Computed values

According to r²SCAN, GdPd6Ag [Fm-3m] has a crystal density of 11.42 g/cm^3, a ΔE vs. competing phases of 25 meV per atom, an E_coh of 4.36 eV atom⁻¹ and a D(E_F) of 0.70 per eV per atom. At the HSE06 level, Cs4BiSbCl12 [R3m] shows a calculated electronic band gap of 0.68 eV. According to r²SCAN, ScUO4 [C2/c] has a crystal density of 7.87 g/cm^3 and an E_coh of 7.14 eV atom⁻¹. According to r²SCAN, Ni5Ga3 [Pmm2] has a crystal density of 9.07 g/cm^3, a ΔE vs. competing phases of 61 meV per atom, an E_coh of 4.27 eV atom⁻¹ and a D(E_F) of 0.55 per eV per atom. At the r²SCAN level, ε-TiH₂ [I4/mmm] shows a volume per atom of 7.1 Å^3/atom. When it is measured, the volume is 7.25 Å³/atom (diffraction). According to r²SCAN, CsCaCl₃ [P6₃/mmc] has a volume per atom of 33.0 Å^3/atom. According to GGA-PBEsol, ReSb₂O₅ [C2] has a volume per atom of 13.7 Å^3/atom. At the GGA-PBE level, BaP₂N₄ [P6₃22] shows a volume per atom of 13.5 Å^3/atom. At the HSE06 level, Na₂BiAsO₆ [R3̄] shows a calculated min. direct gap of 1.57 eV. According to GGA-PBE, Ti₅Rh₃ [Im3̄m] has an enthalpy of formation of -0.61 eV atom⁻¹. According to GGA-PBE, Ti₇Rh [C2/m] has a volume per atom of 16.6 Å^3/atom. At the r2SCAN+rVV10 level, NaEuO₂ [R3̄m] shows a crystal density of 6.02 g/cm^3, a ΔE vs. competing phases of -96 meV per atom and an E_coh of 4.93 eV atom⁻¹. According to the learned potential PET-MAD (on structures that it relaxed and DFT didn't), KMnO4 [I41/a] (ion: K, by: vacancy) has a K vacancy migration barrier from a machine-learned potential of 0.73 eV and an E_m(V_K) for 3D percolation (MLIP) of 0.73 eV. According to r²SCAN, CuScTe₂ [P3m1] has an enthalpy of formation of -0.90 eV atom⁻¹. According to GGA-PBE, LaRh₂Sn₂ [P4/nmm] has a volume per atom of 22.2 Å^3/atom. According to r2SCAN0, Na2ZrF6 [P-31m] has a calculated min. direct gap of 10.79 eV, a crystal density of 3.40 g/cm^3 and a ΔE vs. competing phases of 17 meV per atom. According to r2SCAN+rVV10, LiI [P63/mmc] has a magnetic moment per atom of 0.00 μ_B/atom. According to HSE06, AgCd₃SeI₅ [Cm] has an enthalpy of formation of -0.66 eV atom⁻¹. According to r²SCAN, scheelite-type TbCrO₄ has a maximum hopping amplitude t_max of the frontier d bands of 0.075 eV, a spread of the on-site energies of the frontier d orbitals of 0.20 eV, a frontier d-band width W of 0.87 eV and a dimensionality of the strong-hopping network of 3. According to r²SCAN, MnCoSi2 [P21] has a crystal density of 6.35 g/cm^3, a ΔE vs. competing phases of 51 meV per atom, an E_coh of 4.69 eV atom⁻¹ and a D(E_F) of 0.30 per eV per atom. According to HSE06, half-Heusler LaPdBi has a calculated electronic band gap of 0.47 eV. Experimentally, it has a band gap of 0.05 eV (polycrystal, Arrhenius slope of high-temperature resistivity). According to r2SCAN+U, Zn2Co3FeO8 [R-3m] has a largest local moment of 3.99 μ_B, a magnetisation μ_0M of 0.00 T and an energetic preference for ferromagnetism over the lowest-lying alternative ordering of -7 meV per magnetic atom. At the r2SCAN+D4 level, N2IO6Br [P1] shows a volume per atom of 17.7 Å^3/atom. At the r²SCAN level, LiLaSn₂ [Cmcm] (no spin) shows a crystal density of 6.28 g/cm^3, an E_coh of 3.72 eV atom⁻¹ and a D(E_F) of 0.262 per eV per atom. According to r2SCAN+rVV10, Cs₂PdF₄ [P4₂/mnm] has an enthalpy of formation of -2.39 eV atom⁻¹. According to r2SCAN+rVV10, Mg(SO₃F)₂·2H₂O [P2₁/c] has an enthalpy of formation of -1.68 eV atom⁻¹. According to r2SCAN+rVV10, CsSnCl₃ [R3c] has a calculated electronic band gap of 3.01 eV. When CsSnCl3 (phase not stated) is measured, the optical gap is 2.88 eV (optical transmission). At the GGA-PBE level, CrAu₂ [P6/mmm] shows a magnetic moment per atom of 0.00 μ_B/atom. According to r2SCAN+rVV10, TaZnCN [P6₃mc] has a volume per atom of 11.5 Å^3/atom. According to HSE06, Ba₂PdO₂Cl₂ [I4/mmm] has a calculated min. direct gap of 1.56 eV and a crystal density of 5.54 g/cm^3. At the r²SCAN level, Sr2Cu(OH)6 [P21/c] shows a volume per atom of 9.5 Å^3/atom. In the lab, it shows a volume of 9.61 Å³/atom (296 K, diffraction). At the r²SCAN level, Lu₁₀Mn₁₂CuC₁₈ [I4̄3m] shows an enthalpy of formation of -0.34 eV atom⁻¹.